Computed values

- Gd2CN2O2 (P-3m1, trigonal), +1.5% biaxial strain parallel to (0001): HSE06 theoretical energy band gap 4.87 eV
- intermetallic Ba3ScPt4 (P4/mmm, tetragonal): SevenNet-0 (machine-learned potential) (remark: without LO-TO splitting) highest Γ-point phonon frequency 181 cm-1
- C4H6O (C2/c, monoclinic): r2SCAN+D3(BJ) (remark: doubtful: two programs disagree under rVV10) average volume per atom 8.3 Å³/atom [experimental value: volume 9.19 Å³/atom (200 K, diffraction)]
- brookite titanium(IV) oxide (Pbca, orthorhombic), -1.5% biaxial strain parallel to (001): PBEsol average volume per atom 10.5 Å³/atom [experimental value: unstrained TiO2 (Pbca): volume 10.72 Å³/atom (diffraction)]
- Zn7CdS7Se (P3m1, trigonal): PBEsol+D3(BJ) ΔEf -0.80 eV/atom
- intermetallic Ru2MoAl7Co (Cm, monoclinic): PET-OMat-S (machine-learned potential) B0 148 GPa
- intermetallic Ba3Sc2Bi4 (C2/m, monoclinic), +0.75% biaxial strain parallel to (100): GW (G0W0@PBE) theoretical energy band gap 1.08 eV
- Cd3Mg3S4Se2 (P3m1, trigonal), +3% biaxial strain parallel to (0001): HSE06 out-of-plane strain normal to (0001) -2.789 %
- hafnium zirconium oxide (Hf2ZrO) (Cc, monoclinic), +0.5% biaxial strain parallel to (001): r2SCAN theoretical energy band gap 0.00 eV
- NbHf3CN3 (Amm2, orthorhombic): MS-PBEl theoretical energy band gap 0.00 eV
- intermetallic IrAl5 (P4/mmm, tetragonal): LDA density of states N(E) averaged over approximately EF ± 0.2 eV 0.332 states/eV per atom
- Hf2ZrNi4Si4 (Immm), +2% uniaxial strain along [001], other dimensions held: MACE-MPA-0 (machine-learned potential) elastic strain energy 5.901 meV per atom, uniaxial tensile stress (negative in compression) 6.477 GPa
- intermetallic V2MnGa (Ama2, orthorhombic): r2SCAN density of states N(E) averaged over approximately EF ± 0.2 eV 0.622 states/eV per atom
- lanthanum orthoarsenate (I41/amd, tetragonal), constrained to the LaVO4 lattice: PBEsol B0 112 GPa
- intermetallic TiCrIrZn (F-43m, cubic), tetrahedral magnetic structure: PBEsol net magnetic moment μ 0.00 μB/atom
- hexagonal titanium diboride, +2.4% axial strain in the [11-20] direction: BLYP density of states N(E) averaged over approximately EF ± 0.2 eV 0.151 states/eV per atom, Fermi-surface average of vF 4.160 10⁵ m/s, elastic strain energy 8.653 meV per atom, uniaxial tensile stress (negative in compression) 13.05 GPa
- Ag2ZnSiS4 (I-4): mTASK electron effective mass m* 0.27 m₀
- zinc indium antimonide (Zn2InSb2) (I4/mmm, tetragonal), +2.4% biaxial strain parallel to (110): vdW-DF3-opt1 density of states N(E) averaged over approximately EF ± 0.2 eV 0.339 states/eV per atom, elastic strain energy 1.271 meV per atom, half-trace of the in-plane stress tensor (compression negative) 0.743 GPa
- Sr6Pt2Au (P-31m), -2.4% biaxial strain in the (0001) plane: optB88-vdW (remark: doubtful: the k-mesh, or the interpolation on it, may be too coarse) density of states N(E) averaged over approximately EF ± 0.2 eV 0.469 states/eV per atom
- Cu3AlPt2TaTi (Pmm2, orthorhombic), -3% biaxial strain parallel to (001): HSE06 theoretical energy band gap 0.00 eV
- intermetallic Ta5W2 (C2/m, monoclinic): r2SCAN unit cell dimension a 10.33 angstrom, b-axis length 3.257 angstrom, unit-cell edge length c 7.312 angstrom, D_calc 17.39 g/cm³, avg. NN distance rNN 2.763 angstrom, angle between the a and c axes of the conventional cell 98.79 deg
- Sn3S4SeTe (P3m1): PET-MAD-S 1.6 (machine-learned potential) (remark: doubtful: it includes the strain energy of another functional's geometry) ΔEf -0.40 eV/atom
- Mn3Fe2Ni2 (Imm2): MACE-MPA-0 (machine-learned potential) (remark: without LO-TO splitting) highest Γ-point phonon frequency 207 cm-1
- rubidium silver lutetium fluoride (Rb2AgLuF6) (Fm-3m, cubic): DD-r2SCANH absorption edge at α = 10 μm⁻¹ 10.41 eV, spectral reflectance at 589 nm 2.794 %, index of refraction at 589 nm 1.401, imaginary refractive index (589 nm) 0.000, index of refraction at 193 nm 1.453, imaginary refractive index (193 nm) 0.000